Calculated properties

* rhombohedral BaTiO3 (space group R3m), +3% uniaxial strain along [0001], other dimensions held: revPBE computed smallest direct gap 2.946 eV; vs expt.: unstrained BaTiO3 (tetragonal, P4mm): smallest direct gap 3.13 eV (single crystal, 298 K, from k^2 extrapolation, optical absorption edge)
* LaBiAl2O6 (space group I-42m): HSE06@PBE computed smallest direct gap 4.176 eV
* Sn2HfSiO8 (space group C2): DFT (PBEsol) computed smallest direct gap 3.080 eV
* c-BN: r2SCAN+rVV10 computed smallest direct gap 9.487 eV; vs expt.: BN (hexagonal (h-BN), P63/mmc): smallest direct gap 6.45 eV (film, doped, 300 K, photocurrent excitation spectroscopy)
* Sn2BiNbO6 (space group Pmm2), same cell size and shape as Pb2BiNbO6: HSE06@PBE computed smallest direct gap 2.693 eV
* SiO2 (space group P6222), at 4 GPa: r2SCAN meta-GGA computed smallest direct gap 6.536 eV; vs expt.: SiO2 (P42/mnm) at ambient pressure: optical gap 8.75 eV (single crystal, 290 K, optical absorption threshold)
* KAlZr2O6 (space group Amm2), started as Cm: DFT (PBEsol) computed smallest direct gap 3.557 eV
* SiSn (space group F-43m): PBEsol0 computed smallest direct gap 1.917 eV
* spinel CdAl2O4 (space group Fd-3m), +0.8% strain applied along the [001] axis: HSE06@PBE computed smallest direct gap 4.391 eV
* ScYO3 (space group P3m1): DFT (PBE) computed smallest direct gap 3.912 eV
* Ca2TeO5 (space group C2/c): HSE06@PBE computed smallest direct gap 4.420 eV
* HfPtS4 (space group P2/m), (100) plane strained biaxially by -1.2%: revPBE computed smallest direct gap 0.913 eV
* spinel Sn3N4: optB88-vdW (remark: doubtful: the gap is so narrow that the bands may be crossed or inverted) computed smallest direct gap 0.122 eV; vs expt.: band gap 1.6 eV (γ, spinel, direct, approximate)
* Cs2TaNbO6 (space group Fm-3m): r2SCAN meta-GGA computed smallest direct gap 1.936 eV
* In3PAs2 (space group I-4m2): r2SCAN0 computed smallest direct gap 1.194 eV; vs expt.: In3PAs2 (alloy, F-43m): band gap 0.7 eV (0 K, transmission edge and photoluminescence)
* TiSiO4 (space group P-3m1), same cell size and shape as HfSiO4: DFT (PBE) computed smallest direct gap 2.416 eV
* GeSnO4 (space group Cmmm), same cell size and shape as GeTiO4: PBE0 computed smallest direct gap 3.932 eV
* TaNbO5 (space group Pm): GLLB-SC computed smallest direct gap 4.436 eV
* NaH2OCl (space group Cmcm), at a pressure of 4.5 GPa: DFT (PBE) computed smallest direct gap 5.723 eV
* CuTa3O8 (space group Pmmn): DFT (PBE) computed smallest direct gap 0.368 eV
* AlB3N4 (space group P-6m2), at a pressure of 4 GPa: PBE0 computed smallest direct gap 5.718 eV
* SnZrO3 (space group P4mm): DFT (PBE) computed smallest direct gap 2.201 eV
* Ba2ZrTiO6 (space group Fm-3m), +0.5% biaxial strain in the (001) plane: GW (G0W0 from PBE) computed smallest direct gap 3.746 eV
* GeSiO4 (space group P21212), -1.2% biaxial strain in the (100) plane: GLLB-SC computed smallest direct gap 6.068 eV